[r²SCAN] CsRhSe2 [R-3m]: lattice parameter a = 3.917 Å, unit cell dimension c = 23.13 Å, density ρ = 6.385 g/cm^3, ⟨dNN⟩ = 2.788 Å
[PBEsol] orthorhombic BaTi2O5 [Pmmn] (remark: without LO-TO splitting): highest Γ-point phonon frequency = 892 cm-1 [experimental value: BaTi2O5 (C2): highest zone-centre phonon 881.5 cm⁻¹ (confocal Raman)]
[PBEsol] VTa2NbC4 [Pmmm]: Debye temperature (elastic) = 667.0 K
[rev-vdW-DF2] tetragonal CsAuC2 [P4/mmm]: frequency of the lowest Γ-point optical mode (negative values denote imaginary frequencies) = 20.24 cm-1
[PBEsol] hexagonal LaPtGe [P6_3/mmc]: ρλ along the c-axis = 10.31 10⁻¹⁶ Ω m²
[LDA] cubic TaNiSi [F-43m], (001) biaxial strain, ε = +2%: theoretical band gap = 0.00 eV
[r²SCAN] D022 TaPd3 [I4/mmm], +1.2% uniaxial strain along [100]: volume per atom = 15.2 Å3/atom [experimental value: unstrained TaPd3 (I4/mmm): volume 15.01 Å³/atom (diffraction)]
[PBEsol] tetragonal Ga4Al2Sb3As3 [P-4m2]: Hill shear modulus = 34.13 GPa, E_Hill = 85.92 GPa, C11 = 110.9 GPa, C12 = 24.14 GPa, C13 = 43.08 GPa, C33 = 91.84 GPa